Simulation summary

Ti4GaC2 in Cmcm
functional: r2SCAN, quasi-harmonic to first order
mean linear thermal expansion coefficient at 300 K from r2SCAN: 6.7 ppm/°C
r²SCAN mean coefficient of linear thermal expansion (CLTE) between 300 and 1000 K: 7.91 ppm/°C
r2SCAN Grüneisen parameter γ at 300 K: 1.37
(∂P/∂T)_V at 300 K (r2SCAN): 3.50 MPa/K

La3AgO in #63
functional: DFT-r2SCAN
shear modulus: 18 GPa
Young's modulus of elasticity: 50 GPa

LaSc(BO3)2 in #148
functional: DFT-HSE06
ΔE_f: -3.19 eV per atom

CaAl2O4 in P21/m
functional: DFT-HSE06
lattice thermal conductivity along the most conductive direction at 300 K from the Boltzmann transport equation with HSE06: 20.89 W/(m K)

ThTc2Si2 in I4/mmm
functional: DFT-r2SCAN
ΔE_f: -0.69 eV per atom

Ni3Sn4 in #12
functional: DFT-PBEsol
ΔE_f: -0.28 eV per atom
measured: formation enthalpy = -168 kJ/mol

θ-copper dialuminide in #140
functional: DFT-r2SCAN
spectral width of the hyperbolic region: 0.00 eV
metric chroma (C*): 4
L*: 88.1
red–green coordinate a*: -2
CIELAB yellow-blue coordinate b*: -3
smallest eigenvalue of the plasma frequency tensor: 8.52 eV

Mg2VO3 in #164
functional: r2SCAN, with HSE06's ε∞
highest Γ-point phonon frequency including LO–TO splitting: 715 cm⁻¹
static birefringence: 0.0339